Calculated properties

formula & space group & case & method & remark & result & lab value \\
\hline
orthorhombic RbCs$_3$Br$_3$I & Amm2 & - & PBEsol & - & formation energy per atom -1.84 eV/atom & - \\
cubic GaRh$_2$Mg & Fm$\bar{3}$m & fixed MgRh$_2$Si cell & PBEsol & - & density of states within about 0.2 eV of the Fermi energy 0.272 states/eV per atom; average Fermi velocity 8.155 10⁵ m/s & - \\
rhombohedral PbSrNa$_2$Cl$_6$ & R3 & shear strain of +1.12% between the [11$\bar{2}$0] and [1$\bar{1}$00] directions & r2SCAN & - & static ε$_r$ 7.9 & - \\
monoclinic InTiAg$_2$O$_4$ & C2/m & - & LDA & not the ground state & net magnetization 0.00 μB/atom & - \\
orthorhombic GaInPSb & Pmm2 & - & PBEsol & without LO-TO splitting & highest-frequency Γ mode without LO–TO splitting 309 cm-1 & - \\
monoclinic BiSc$_2$Te & C2/m & - & rev-vdW-DF2 & - & cell volume per atom 26.4 Å³ per atom & - \\
trigonal YCsS$_2$O$_8$ & P$\bar{3}$m1 & fixed CsScS$_2$O$_8$ cell & r2SCAN & - & average nearest-neighbor distance 1.668 Å; Y-site bond length averaged over the 6 nearest neighbours 2.201 Å & - \\
tetragonal AlNi$_2$Mg & P4/mmm & under uniaxial strain of +0.75% in the [110] direction & HSE06 & - & density of states within about 0.2 eV of the Fermi energy 0.254 states/eV per atom; average Fermi velocity 10.29 10⁵ m/s; E$_{strain}$ 0.433 meV per atom; σ (uniaxial, tension positive) 1.563 GPa & - \\
rhombohedral AlScBiLaO$_6$ & R3 & - & MACE-MPA-0 (machine-learned potential) & - & cell volume per atom 12.5 Å³ per atom & - \\
TiAl3-type Pt$_3$V & - & ε$_{biax}$ = +2% in the (100) plane & MACE-MPA-0 (machine-learned potential) & - & softest optical mode frequency at q = 0 (negative if unstable) 86.36 cm-1 & - \\
monoclinic vanadium monosulfide & Cm & - & HSE06 & doubtful: a missing or small moment may come from starting with too little spin, or none & cell volume per atom 13.5 Å³ per atom & VS (P63/mmc): volume = 14.21 Å³/atom (diffraction) \\
monoclinic Zn$_6$S$_3$TeSe$_2$ & C2 & - & r2SCAN & - & formation energy per atom -0.84 eV/atom & - \\
monoclinic LuLaSi$_2$O$_7$ & C2 & - & LDA & doubtful: it includes the strain energy of another functional's geometry & formation energy per atom -3.56 eV/atom & - \\
monoclinic W$_2$Mo$_2$Se$_7$S & Cm & under uniaxial strain of -0.5% in the [001] direction & HSE06+D3(BJ) & - & calculated bandgap 1.33 eV & - \\
AlNb2MoW2 & C2/m & - & PET-MAD-S 1.6 (machine-learned potential) & - & polycrystalline transverse sound velocity 2.490 km/s; θ$_D$^el 327.9 K & - \\
orthorhombic ZrMnAu$_2$Se$_4$ & Fmm2 & - & HSE06 & - & formation energy per atom -0.67 eV/atom & - \\
monoclinic PbSnCs$_2$Sb$_2$ & Pm & - & PBEsol & - & cell volume per atom 40.7 Å³ per atom & - \\
trigonal ZnMg$_2$P$_2$ & P3m1 & - & SCAN & - & calculated minimum vertical band gap 1.879 eV & - \\
tetragonal B$_3$N$_2$P & I$\bar{4}$m2 & under uniaxial strain of -1.6% in the [110] direction & LDA & - & calculated bandgap 1.05 eV & - \\
trigonal CrHfSi$_2$C$_4$ & P3m1 & fixed HfTaSi$_2$C$_4$ cell & MACE-MPA-0 (machine-learned potential) & without LO-TO splitting & highest-frequency Γ mode without LO–TO splitting 616 cm-1 & - \\
trigonal Al$_2$HfSc$_3$C$_2$ & P3m1 & - & HSE06 & - & calculated bandgap 0.00 eV & - \\
orthorhombic Al$_3$YN$_4$ & Pmm2 & - & SevenNet-0 (machine-learned potential) & - & cell volume per atom 12.3 Å³ per atom & - \\
tetragonal ZnAuSrSi$_2$ & I$\bar{4}$m2 & - & WC & - & cell volume per atom 19.0 Å³ per atom & - \\
Sc6In2GaS3 & C2/m & - & MACE-MPA-0 (machine-learned potential) & - & compression modulus 78 GPa & - \\
monoclinic Y$_4$GaInN$_6$ & Cm & - & r2SCAN & - & Y-site bond length averaged over the 4 nearest neighbours 2.296 Å & - \\
hexagonal ordered GaTe$_{0.5}$S$_{0.5}$ & P6$_3$mc & - & r2SCAN+D3(BJ) & - & calculated minimum vertical band gap 1.095 eV & - \\
orthorhombic CaSr$_2$BaO$_4$ & Cmmm & ε$_{biax}$ = -2.4% in the (001) plane & HSE06 & - & calculated minimum vertical band gap 4.237 eV & - \\
D022 VNi3 & I4/mmm & - & PBEsol & - & intrinsic resistivity at 300 K 13.9 micro-ohm cm & - \\
orthorhombic ordered Ba$_{0.5}$Ca$_{0.5}$F$_2$ & Cmcm & - & PBEsol & doubtful & directional harmonic mean hole mass ⟨1/m$_h$*⟩⁻¹ 4.277 m_0 & - \\
Zr2AgGa & Pmm2 & - & r2SCAN & - & density of states within about 0.2 eV of the Fermi energy 0.612 states/eV per atom; average Fermi velocity 3.205 10⁵ m/s; unscreened plasma energy averaged over polarisation directions 3.265 eV; product of resistivity and electron mean free path, averaged over directions 18.65 10⁻¹⁶ Ω m² & - \\
cubic AuCa$_2$P & Fm$\bar{3}$m & fixed Ba$_2$AuP cell & r2SCAN & - & average nearest-neighbor distance 3.411 Å; Ca-site bond length averaged over the 8 nearest neighbours 3.411 Å & - \\
orthorhombic MoTi$_2$Nb$_3$ & Amm2 & - & r2SCAN & - & cell volume per atom 17.2 Å³ per atom & - \\